First-principles data

[SCAN] Rb3TaTe4 (I-43m): cell volume per atom = 42.8 Å^3/atom
[GGA-PBEsol] Ag4CuIn3 (P3m1), +0.8% biaxial strain in the (11-20) plane: cell volume per atom = 18.5 Å^3/atom
[MACE-MPA-0 (machine-learned potential)] Ca3Bi2 (R-3c): cell volume per atom = 38.5 Å^3/atom
[MACE-MPA-0 (machine-learned potential)] LaMn2SiN (Cmcm): cell volume per atom = 14.6 Å^3/atom
[GGA-PBEsol] Fe7Co9 (I4/mmm) (remark: doubtful): cell volume per atom = 10.2 Å^3/atom
[GGA-PBEsol] Pd5Ag2Sb (I4/mmm): cell volume per atom = 15.7 Å^3/atom
[SevenNet-l3i5 (machine-learned potential)] Zr2Mo2CN3 (Imm2): cell volume per atom = 11.8 Å^3/atom
[PET-OMat-S (machine-learned potential)] KInP2S7 (C2): cell volume per atom = 26.8 Å^3/atom; vs expt.: volume 24.74 Å³/atom (diffraction)
[HSE12s] Ga7P2Bi4Sb (R3m): cell volume per atom = 28.0 Å^3/atom
[MACE-MPA-0 (machine-learned potential)] Sc2Cr2CSi2 (C2/m): cell volume per atom = 14.4 Å^3/atom
[GFN1-xTB (tight binding)] Ti4TaC5 (I4/m): cell volume per atom = 9.3 Å^3/atom
[PET-OMat-S (machine-learned potential)] LaWO4 (I41/a): cell volume per atom = 14.7 Å^3/atom
[PET-MAD-S 1.6 (machine-learned potential)] Nb3W6Ta2Mo (Immm), at 3 GPa: cell volume per atom = 16.4 Å^3/atom
[r2SCAN meta-GGA] ordered La2Zn0.5Cd0.5As4 (I-42m): cell volume per atom = 24.7 Å^3/atom
[GGA-PBEsol] lithium zinc germanate (I-42m): cell volume per atom = 10.7 Å^3/atom
[optB88-vdW] W2NbS5Te (P3m1): cell volume per atom = 20.1 Å^3/atom